Simulation summary

PBEsol+D3 gives Al2Ga2S2SeTe3 in P1, No. 1 an atomic volume of 26.1 Å³/atom.
LDA gives Bi2CaO4 in C2/m, No. 12 an atomic volume of 16.7 Å³/atom.
PBEsol predicts that HgNaSb in P4/nmm, No. 129 has an atomic volume of 27.2 Å³/atom.
PBEsol predicts that AsBa2O3S3Sc in Fmm2, No. 42 has an atomic volume of 18.6 Å³/atom.
PBEsol predicts that AgAuCuNbTe4 in P222, No. 16 has an atomic volume of 28.5 Å³/atom.
SCAN predicts that carobbiite (potassium fluoride) ((111) in-plane biaxial strain of -0.8%) has an atomic volume of 18.4 Å³/atom. Measurements on unstrained KF (Fm-3m) find a volume of 19.11 Å³/atom (diffraction).
PBEsol predicts that CN3Zr4 in Cmmm, No. 65 has an atomic volume of 12.0 Å³/atom.
r2SCAN+rVV10 predicts that Cr2MoN4V in P3m1, No. 156 ((0001) in-plane biaxial strain of +2.4%) has an atomic volume of 9.0 Å³/atom.
PBEsol predicts that In2AuSn2 in P3m1 has an atomic volume of 25.6 Å³/atom.
LDA predicts that K3Cu3As2 in R-3m has an atomic volume of 22.4 Å³/atom.
vdW-DF2 predicts that CdO6Sn2Sr in R3, No. 146 has an atomic volume of 15.2 Å³/atom.
PET-OMat-S (machine-learned potential) predicts that Ge13Si in I-4m2, No. 119 has an atomic volume of 23.7 Å³/atom.
PET-OMat-S+D3(BJ) (machine-learned potential) gives 1T-hafnium diselenide ([0001] axis strained uniaxially by -0.5%) an atomic volume of 24.2 Å³/atom.
vdW-DF-C09 gives PPdZr in P-62m, No. 189 an atomic volume of 15.8 Å³/atom.
vdW-DF2 predicts that KLiBe2P2 in C2/m has an atomic volume of 18.0 Å³/atom.
rev-vdW-DF2 gives beta-molybdenum monoboride ((001) in-plane biaxial strain of +0.8%) an atomic volume of 10.4 Å³/atom. As measured, unstrained MoB (I41/amd) has a volume of 10.23 Å³/atom (diffraction).
SevenNet-l3i5 (machine-learned potential) predicts that RbCuO2 in Cmcm has an atomic volume of 20.2 Å³/atom. Measurements on RbCuO2 (Cmcm) find a volume of 19.50 Å³/atom (diffraction).
PET-OMat-S (machine-learned potential) predicts that B2Cu3Y in P6/mmm, No. 191 has an atomic volume of 11.9 Å³/atom.
PET-OMat-S (machine-learned potential) gives Co2RuW in P4/mmm, No. 123 an atomic volume of 12.6 Å³/atom.
GFN1-xTB (tight binding) gives SnGe6Pb in R3m an atomic volume of 27.3 Å³/atom.
MACE-MPA-0 (machine-learned potential) gives Nb2Ru in I4/mcm an atomic volume of 17.2 Å³/atom.
HSE06 predicts that CaPd3Ge in P4mm has an atomic volume of 18.7 Å³/atom.
r2SCAN predicts that CsS3Si in P-1, No. 2 ([100] axis strained uniaxially by -1.5%) has an atomic volume of 28.3 Å³/atom.
HSE06 predicts that InGa4P3As2 in R3m (at 1.5 GPa) has an atomic volume of 22.0 Å³/atom.